Simulation summary

PtTe5 (P2/m, monoclinic) by DFT-r2SCAN → shear elastic modulus 23 GPa, E 56 GPa
CaIrO3 (Pnma) by DFT-r2SCAN → max. atomic moment 0.46 μB, magnetisation μ0M 0.20 T, absolute value of the spin polarization at EF 82 %, energy change from FM to the most stable non-FM ordering 15 meV per magnetic atom [experiment: CaIrO3 (Cmcm): saturation moment per atom 0.008 μB (polycrystal, 5 K, SQUID magnetometry)]
SnGe3 (P-4m2, tetragonal), (1 1 2)-oriented surface by DFT-r2SCAN → specific surface energy 0.94 J m⁻²
CuNb2Te4 (Pm, monoclinic) by r²SCAN+rVV10 → B0 66 GPa
LaLuAl4 (F-43m, cubic) by r²SCAN+rVV10, quasi-harmonic to first order → isochoric temperature derivative of pressure at 300 K from r2SCAN 2.68 MPa/K, average Grüneisen parameter at 300 K from dispersion-corrected r2SCAN 1.43, average linear thermal expansion coefficient at 300 K (dispersion-corrected r2SCAN) 11.53 ×10⁻⁶ K⁻¹
Cs2GeCl6 (Fm-3m) by rev-vdW-DF2 → volume per atom 29.4 Å³/atom [experiment: volume 29.56 Å³/atom (diffraction)]
Na2LiMn(CO3)(PO4) (P1, triclinic) by r²SCAN+U → shear elastic modulus 27 GPa, E 69 GPa
Cu2Al2Se3S (C2, monoclinic) by strained cells' stresses (r²SCAN) → longitudinal elastic stiffness given to AMSET 120 GPa
half-Heusler ZrPdSn by r²SCAN+rVV10 → calculated electronic band gap 0.56 eV
Li2Ni5O9 (P1) by DFT-r2SCAN → shear elastic modulus 65 GPa, E 164 GPa
La3SbN2 (P2_1/m, monoclinic) by DFT-r2SCAN → E_f -1.52 eV per atom
SrLaMnNbO6 (P2_1, monoclinic) by HSE06, on the structure from r²SCAN → high-frequency dielectric constant 4.44
LiPt3Be2 (P4/mmm, tetragonal) by DFT-r2SCAN → magnetic moment 0.00 μB per atom
GdFeO3-type BiRhO3 by evGW0 → calculated electronic band gap 1.39 eV [experiment: band gap 1.3 eV (powder, diffuse reflectance)]
Sr2ZnAl (Amm2, orthorhombic) by DFT-r2SCAN → E_f -0.20 eV per atom
CaNi2Al (P6_3/mmc, hexagonal) by r²SCAN, at 300 K with vibrations → phonon-corrected volume V at 300 K from the r2SCAN meta-GGA 18.22 Å³/atom
HgCd2Te2Se (I-4m2, tetragonal) by r²SCAN+rVV10 → E_f -0.45 eV per atom
Kurrol's salt (NaPO3) (P21/c), temperature: 300 by Boltzmann equation in the hybrid HSE06 → orientationally averaged κph at T = 300 K from the BTE with HSE06 force constants 1.02 W/(m K), min. principal κL (300 K, BTE, HSE06) 0.73 W/(m K), max/min LTC anisotropy at 300 K (DFT-HSE06 + BTE) 1.99, mean relative phonon linewidth at 300 K (BTE, HSE06) 7.80 %, κC/(κP + κC) at 300 K (phonon BTE, HSE06) 44.63 %
Hf2Ag2Au (Cmcm, orthorhombic) by DFT-r2SCAN → shear elastic modulus 45 GPa, E 121 GPa
TiV(PO4)2 (R3) by r²SCAN+U (remark: the magnetic order is undecided) → max. atomic moment 2.31 μB, magnetisation μ0M 0.08 T, energy change from FM to the most stable non-FM ordering -33 meV per magnetic atom
Pt7AgSb2 (I4/mmm, tetragonal) by Eliashberg theory (on r²SCAN's linear response, with PBEsol's spin-orbit correction) → r2SCAN electronic specific heat coefficient γ, including any spin-orbit correction 15.12 mJ/(mol K²), anisotropic Eliashberg Tc (r2SCAN, with any spin-orbit correction) 0.0 K, EPC constant λ (r2SCAN, SOC-corrected where applicable) 0.32, Tc (iso. Eliashberg, r2SCAN, incl. any SOC correction) 0.0 K, twice the first moment of the Eliashberg function α²F(ω) 47 meV², Allen-Dynes logarithmic average frequency ωln (r2SCAN, any SOC correction included) 10.0 meV
B4 MgSe by DFT-r2SCAN → aa component of the lattice thermal conductivity tensor at 300 K (BTE with r2SCAN force constants) 23.59 W/(m K), lattice thermal conductivity along the b axis at 300 K (BTE, r2SCAN) 23.59 W/(m K), lattice thermal conductivity κL in the c direction at 300 K from the phonon BTE with the r2SCAN functional 27.50 W/(m K), κ-weighted median phonon MFP (r2SCAN, BTE, 300 K) 87.4 nm, κL (avg., isotopically pure, 300 K, r2SCAN-BTE) 27.47 W/(m K), four-phonon (4ph) share of scattering among the phonons responsible for heat transport at 300 K from the Peierls–Boltzmann equation in r2SCAN 18.3 %
Zr3Cu2O (P4132), (210) surface by r²SCAN+rVV10 → work function φ 3.41 eV
ZrTi2Sb (Cmcm, orthorhombic), (0 1 0)-oriented surface by DFT-r2SCAN → work function φ 2.94 eV